DFT results

GGA-PBE predicts that rhombohedral Na2Li2OS (space group R3m, no. 160) has a theoretical E_gap of 2.35 eV.

HSE06@PBE gives a 2D sheet of In4Se3S (remark: doubtful) an ionization energy of 6.50 eV.

GGA-PBE predicts that Fe4Ni (space group Fmmm) (+2% biaxial strain in the (001) plane) has an electronic density of states near the Fermi level (within about 0.2 eV) of 1.032 states/eV per atom, a spin polarization ratio near the Fermi energy of -3.87 % and a maximum spin magnetic moment on a single atom of 2.503 Bohr magnetons.

PET-OMat-S (machine-learned potential) predicts that cubic ZrPd5 (space group F-43m, no. 216) has a lowest optical-branch frequency at the BZ center (negative for an imaginary mode) of -48.61 1/cm.

LDA gives Ga3AsSb2 (space group I-4m2) (+1.5% biaxial strain in the (001) plane) an average of the two in-plane principal stresses (tension taken as positive) of 1.364 GPa.

PET-OMat-S (machine-learned potential) predicts that rhombohedral InGaAsSb (space group R3m, no. 160) (under biaxial strain of -1% in the (0001) plane) has an energy difference ΔE with respect to the unstrained lattice of 1.457 meV/atom and an average of the two in-plane principal stresses (tension taken as positive) of -0.819 GPa.

GGA-PBE predicts that orthorhombic palladium monosilicide (+2.4% equibiaxial strain in (010), other strain components zero) has an electronic density of states near the Fermi level (within about 0.2 eV) of 0.289 states/eV per atom.

GGA-PBEsol predicts that kesterite-type copper zinc tin sulphide (uniaxially strained by -1% along [001]) has an average Poisson strain of 0.396 %.

GGA-PBEsol gives HfWN2 (space group P-6) a volume per atom of 11.3 A^3/atom.

PET-OMat-S (machine-learned potential) predicts that wurtzite GaN (space group P63mc) (-1.5% biaxial strain in the (0001) plane) has a volume per atom of 11.5 A^3/atom. In experiments on unstrained GaN (P63mc), the volume is 11.52 Å³/atom (diffraction).

GFN1-xTB (tight binding) gives anatase (titanium(IV) oxide) (under biaxial strain of +0.5% in the (110) plane) a volume per atom of 10.2 A^3/atom. In the lab, unstrained TiO2 (I41/amd) shows a volume of 11.17 Å³/atom (diffraction).

GGA-PBEsol predicts that trigonal Hg3Bi2 (space group P-3m1, no. 164) (remark: doubtful: it relaxed to a cell whose proportions differ from the given one's by over 8%) has a lowest optical-branch frequency at the BZ center (negative for an imaginary mode) of 33.14 1/cm.

GGA-PBEsol predicts that trigonal Zn3SSe2 (space group P3m1, no. 156) (remark: without LO-TO splitting) has a highest-frequency Γ mode without LO–TO splitting of 308 1/cm.

PET-OMAD-S (machine-learned potential) gives tetragonal Zn3SiO5 (space group P4/nmm, no. 129) (under biaxial strain of -1% in the (001) plane) a volume per atom of 10.4 A^3/atom.

GGA-PBEsol predicts that Ba2FeTaO6 (space group P4/mmm) (remark: not the ground state) has a magnetic moment of 0.39 μB per atom.

GGA-PBE gives TaN (space group P63/mmc) a density of 14.84 g/cm^3, a mean nearest-neighbour distance of 2.242 angstrom, a lattice constant a of 2.918 angstrom, a unit cell dimension c of 5.913 angstrom and a mean distance d_avg of the 6 nearest atoms from the Ta site of 2.242 angstrom. When TaN (P63/mmc) is measured, a = 3.048, c = 4.918 Å (diffraction). When TaN (phase not stated) is measured, the density is 14.1 g/cm³ (X-ray density).